DFT results

Formula; Symmetry; System; Theory; Volume [Å³ per atom]; observed
Be; P63/mmc, hexagonal; at 4 GPa; PBEsol; 7.6; Be (P63/mmc) at ambient pressure: volume = 8.11 Å³/atom (diffraction)